Simulation summary

Compound  Space group  Case  Functional  Result  expt.
tetragonal silicon disulfide  No. 122  -  r²SCANh  formation energy -0.76 eV/atom  SiS2 (Ibam): formation enthalpy -250.6 kJ/mol, or -0.8658 eV/atom (298 K)
LuAgTe2  P3m1  -  HSE06  calculated band-gap energy 1.75 eV  -
LuCoH3  Cmcm  -  r2SCAN  density ρ 9.13 g cm⁻³; E_hull (compound itself excluded from the hull) 15 meV per atom; cohesive energy 3.75 eV/atom  -
LaAgSe₂  No. 38  -  HSEsol  density ρ 6.64 g cm⁻³  -
GdHfRe₄  No. 186  -  r2SCAN  density ρ 16.67 g cm⁻³; E_hull (compound itself excluded from the hull) 42 meV per atom; cohesive energy 7.00 eV/atom; Fermi-level density of states 0.86 per eV per atom  -
RbCrICl₂  No. 7  -  r²SCAN+U  formation energy -1.46 eV/atom  -
CuSi2N3  Cmc21  -  HSE06  volume 9.9 A^3/atom  -
Rb₃Fe₂Cl₉  No. 164  -  r²SCAN+U+rVV10  net magnetic moment μ 0.00 μ_B/atom  -
U₂Fe₃Si  No. 194  -  r2SCAN  maximum on-site magnetic moment 2.17 μB; magnetisation μ_0M 0.19 T; absolute DOS spin polarization at E_F 48 %  -
CsTl₄F₅  No. 85  -  PBE  net magnetic moment μ 0.00 μ_B/atom  -
YPt₂Ge₂  No. 129  -  r2SCAN  density ρ 11.25 g cm⁻³; E_hull (compound itself excluded from the hull) 16 meV per atom; cohesive energy 5.58 eV/atom; Fermi-level density of states 0.52 per eV per atom  -
VRe₃Ru₂  No. 189  -  r2SCAN  calculated band-gap energy 0.00 eV  -
barium cuprate  No. 63  -  r²SCAN+rVV10  E_hull (compound itself excluded from the hull) 17 meV per atom  -
cesium hexafluoroantimonate  No. 148  -  HSE06  net magnetic moment μ 0.00 μ_B/atom  -
SrMnGe  No. 129  -  r2SCAN  formation energy -0.57 eV/atom  -
Rb₂PdH₄  No. 136  -  HSE06  calculated minimum direct band gap 4.33 eV  -
BaNb₄O₆  No. 123  -  r2SCAN  formation energy -2.67 eV/atom  -
thallium indium disulfide  No. 187  -  r²SCAN+rVV10  density ρ 6.76 g cm⁻³; E_hull (compound itself excluded from the hull) 159 meV per atom; cohesive energy 3.34 eV/atom; Fermi-level density of states 0.02 per eV per atom  -
Re3Os4Pd  P-6m2  no spin  r2SCAN  density ρ 20.75 g cm⁻³; cohesive energy 7.40 eV/atom; Fermi-level density of states 0.55 per eV per atom  -
LuCuMg₃S₅  No. 156  -  HSEsol  net magnetic moment μ 0.00 μ_B/atom  -
ZrVF₆  No. 148  -  r²SCAN+U  volume 16.9 A^3/atom  ZrVF6 (Fm-3m): volume 16.74 Å³/atom (diffraction)
barium hexachloroplatinate  No. 148  -  HSE06  calculated minimum direct band gap 3.26 eV  -
Hg₃SnF₆  No. 12  -  r2SCAN  net magnetic moment μ 0.00 μ_B/atom  -
(CNCl)4(CCl4)  I-4  -  r²SCAN+rVV10  calculated band-gap energy 5.02 eV  -
CrTi₂O₆  No. 15  -  PBE  net magnetic moment μ 0.22 μ_B/atom  -
Li₂MgI₄  No. 82  -  r²SCAN+rVV10  formation energy -1.27 eV/atom  -
lithium zinc thiophosphate  No. 82  -  HSE06  calculated band-gap energy 3.85 eV  optical gap 3.38 eV (at an unstated temperature)
Mn₄O₃  No. 111  -  r2SCAN  net magnetic moment μ 0.00 μ_B/atom  -
RbLuW₂O₈  No. 60  -  r²SCANh  calculated band-gap energy 5.57 eV  -
Pd6Se  P4/mmm  -  PBE  density ρ 10.44 g cm⁻³; E_hull (compound itself excluded from the hull) 18 meV per atom; cohesive energy 3.65 eV/atom; Fermi-level density of states 0.65 per eV per atom  -
Rb₂Au₃  No. 71  -  r2SCAN  net magnetic moment μ 0.00 μ_B/atom  -
FeMo₃O₆  No. 7  -  r²SCAN+U  formation energy -1.81 eV/atom  -